First-principles data

Task: estimate the r2SCAN+rVV10 result for tetragonal Zn$_{5}$SeS$_{4}$ [I$\bar{4}$].
Answer: crystallographic density D$_{x}$ 4.45 g/cm³, ΔE vs. competing phases 4 meV/atom and cohesive energy 3.28 eV per atom

Task: estimate the r2SCAN+rVV10, against HSE06's band edges result for an indium-on-cadmium substitution in orthorhombic CdBeTe$_{2}$ [Pna2$_{1}$].
Answer: donor energy level below the bottom of the conduction band 1.08 eV, acceptor transition level relative to the valence band maximum 1.84 eV and trap depth of the deepest defect level, relative to the nearest band edge 1.08 eV

Q: What does r²SCAN give for the (100) surface of monoclinic Pt$_{4}$B$_{3}$ [C2/c]?
A: The surface energy γ is 1.18 J/m².

Q: What does the study of doping limits (r2SCAN, against HSE06's band edges) give for Cu2BeSnTe4 [I-4]?
A: The n-type Fermi-level pinning position below the conduction band edge is 0.28 eV, the E$_{F}$ − E$_{V}$ at the p-type doping limit is -0.15 eV and the larger of the doping-limit offsets E$_{C}$ − E$_{lim}$(n) and E$_{lim}$(p) − E$_{V}$ is 0.28 eV.

Q: What does r2SCAN+rVV10 give for trigonal Rb$_{3}$ScV$_{2}$O$_{8}$ [P$\bar{3}$m1]?
A: The average electron effective mass is 1.52 m0.

Task: estimate the r2SCAN+rVV10 result for cubic PdSbTe [P2$_{1}$3].
Answer: shear modulus 38 GPa and Young's modulus E 100 GPa

Q: What does r2SCAN+U give for orthorhombic Sr$_{8}$PbCu$_{7}$F$_{32}$ [Immm]?
A: The atomic volume is 14.6 Å³/atom.

Task: estimate the r²SCAN result for triclinic Pt$_{5}$Cu$_{6}$ [P1].
Answer: atomic volume 13.4 Å³/atom

Q: What does r²SCAN give for the (111) surface of triclinic Ba$_{8}$Sr$_{7}$MoO$_{4}$(O$_{2}$)$_{14}$ [P1] (remark: may be polar)?
A: The surface energy γ is 0.56 J/m².

Q: What does r²SCAN give for rhombohedral PbGe(BO$_{3}$)$_{2}$ [R$\bar{3}$]?
A: The calculated E$_{gap}$ is 4.48 eV.

Q: What does HSE06 give for tetragonal Ba$_{2}$OTe [P4/nmm]?
A: The atomic volume is 32.2 Å³/atom.
When it is measured, the volume is 31.49 Å³/atom (200 K, diffraction).

Q: What does PBEsol give for orthorhombic Ti$_{2}$Rh$_{5}$Al [Pbam] (compare: mixture)?
A: The E$_{g}$ (PBEsol) is 0.00 eV.

Q: What does B3LYP give for In7Ga25O48 [Cm] (no spin)?
A: The ΔE$_{f}$ is -1.85 eV per atom.

Q: What does r²SCAN give for rhombohedral Cu$_{3}$Pd$_{13}$S$_{7}$ [R3m]?
A: The bulk elastic modulus is 137 GPa.

Q: What does r2SCAN+rVV10 give for orthorhombic ZnGaSnBi$_{3}$ [Imm2]?
A: The shear modulus is 19 GPa and the Young's modulus E is 50 GPa.

Q: What does r²SCAN give for tetragonal RbIr$_{2}$Sb$_{2}$ [I4/mmm]?
A: The crystallographic density D$_{x}$ is 8.92 g/cm³, the ΔE vs. competing phases is -7 meV/atom, the cohesive energy is 4.39 eV per atom and the electronic density of states at the Fermi level N(E$_{F}$) is 0.30 per eV per atom.

Task: estimate the r²SCAN result for the (102) surface of FeCo6In3 [P21/m].
Answer: surface energy γ 1.32 J/m²

Task: estimate the HSE06, as a correction to r2SCAN+rVV10 result for the (120) surface of Bi4MnFe3O12 [P1] (remark: from the mean of two unlike faces).
Answer: ionisation energy calculated with HSE06 6.28 eV and electron affinity (EA) from the HSE06 hybrid functional 3.67 eV

Task: estimate the the study of adsorption in HSE06+D4 (starting from r2SCAN's structures) result for the (001) surface of tetragonal YRh$_{3}$As [I4mm].
Answer: H adsorption energy (HSE06+D4) -1.04 eV

Task: estimate the r²SCAN result for silicon at an interstitial site in orthorhombic Sr$_{2}$RhO$_{3}$ [Immm] (remark: sensitive to the k-mesh, may include the filling of a band).
Answer: binding energy (BE) of one additional Si atom -0.11 eV

Task: estimate the r²SCAN result for the (001) surface of orthorhombic HfMoGe [Pnma].
Answer: surface energy γ 2.30 J/m²

Task: estimate the r²SCAN result for Sr2VO(PO4)2 [Cc].
Answer: shear modulus 57 GPa and Young's modulus E 144 GPa

Task: estimate the r2SCAN+rVV10 result for orthorhombic Ge$_{3}$SiTe$_{4}$ [Pmn2$_{1}$].
Answer: crystallographic density D$_{x}$ 5.96 g/cm³, ΔE vs. competing phases 110 meV/atom and cohesive energy 3.32 eV per atom

Q: What does r²SCAN give for tetragonal Sr$_{2}$NiScPO$_{3}$ [P4/nmm]?
A: The bulk elastic modulus is 103 GPa.

Task: estimate the r²SCAN result for hexagonal Zr$_{6}$NiGa$_{2}$ [P$\bar{6}$2m].
Answer: atomic volume 19.9 Å³/atom

Task: estimate the r2SCANh result for monoclinic Cu$_{8}$Ge$_{7}$SiO$_{8}$N$_{8}$ [Cm].
Answer: calculated band-gap energy (incl. SOC) 2.18 eV, crystallographic density D$_{x}$ 5.12 g/cm³ and ΔE vs. competing phases 100 meV/atom

Q: What does r²SCAN give for URhGa [P-62m]?
A: The magnetization M is 0.00 μB/atom.
Experiment gives it a saturation moment per atom of 0.3667 μB (hexagonal ZrNiAl-type, single crystal, 2 K, SQUID magnetometry).

Task: estimate the r2SCAN+rVV10 result for trigonal Cr$_{2}$ZrO$_{8}$ [P$\bar{3}$m1].
Answer: atomic volume 13.7 Å³/atom

Q: What does r²SCAN give for the (201) surface of tetragonal Hf$_{2}$Pd$_{2}$In [P4/mbm]?
A: The work function Φ is 4.00 eV.

Q: What does r²SCAN give for ScWSi [P-62m]?
A: The γ (most stable face and termination) is 1.46 J/m².

Q: What does r²SCAN give for tetragonal Fe3B [I-4]?
A: The atomic volume is 9.8 Å³/atom.

Q: What does r²SCAN give for the (111) surface of orthorhombic ThOs$_{2}$SiC [Cmcm]?
A: The surface energy γ is 2.08 J/m².